DFT results

According to HSE06 hybrid DFT, the magnesium scandium oxide MgSc2O4 (Fd-3m, No. 227) has a computed VBM–CBM gap of 5.75 eV.
According to r2SCAN meta-GGA, BeGa2O4 (R-3) has a computed VBM–CBM gap of 3.78 eV.
According to DD-RSH-CAM with spin-orbit coupling, rhodium(III) oxide (Pbca, No. 61) has a computed VBM–CBM gap of 2.47 eV. In the lab, it shows a band gap of 1.2 eV (III).
At the r2SCAN meta-GGA level, Ga2SiO5 (P-1, No. 2) shows a computed VBM–CBM gap of 4.46 eV.
According to HSE06 hybrid DFT, Sn2P2Se6 (R-3) has a computed VBM–CBM gap of 1.68 eV. When Sn2P2Se6 (Pc) is measured, the band gap is 2.0 eV (77 K).
At the DD-r2SCANH with spin-orbit coupling level, NaK2SbSeS3 (Pnma, No. 62) shows a computed VBM–CBM gap of 3.65 eV.
According to HSE06 hybrid DFT, Cs4BeBiSb (R3m) has a computed VBM–CBM gap of 1.47 eV.
According to r2SCAN+D4, HgBiSbS4 (C2/m, No. 12) has a computed VBM–CBM gap of 1.33 eV.